orthorhombic SnGe₂ in Cmcm, (1 1 0)-oriented surface, 8.2 Å slab, dangling bonds saturated with H | r²SCAN+SOC | calculated smallest direct gap 1.188 eV
Ba₄PbAt₄, thin film exposing the (001) face, roughly 11 angstroms thick, using the ordered phase's crystallographic axes | HSE12 | calculated smallest direct gap 0.966 eV
Ga4SiO8 in C2/m, (110) surface, 8.5 Å film | HSE06 | calculated smallest direct gap 3.962 eV
ScIn2N3 in P-3m1 | PBEsol | calculated smallest direct gap 1.199 eV
orthorhombic barium chromate in Cmcm, (0 0 1)-oriented surface, 15.9 Å slab | TASK | calculated smallest direct gap 3.123 eV [experiment: bulk BaCrO4 (Pnma): optical gap = 2.63 eV (at an unstated temperature)]
rhombohedral Ge₉C in R3m, (112̄0)-oriented surface, 3.9 Å slab | r2SCAN | calculated smallest direct gap 0.861 eV
tetragonal In₂PbF₄ in I4/mmm | vdW-DF3-opt1 | calculated smallest direct gap 2.138 eV
rhombohedral Cd₃Hg₂Se₅ in R3m, (112̄0)-oriented surface, 6.5 Å slab | PBEsol | calculated smallest direct gap 1.093 eV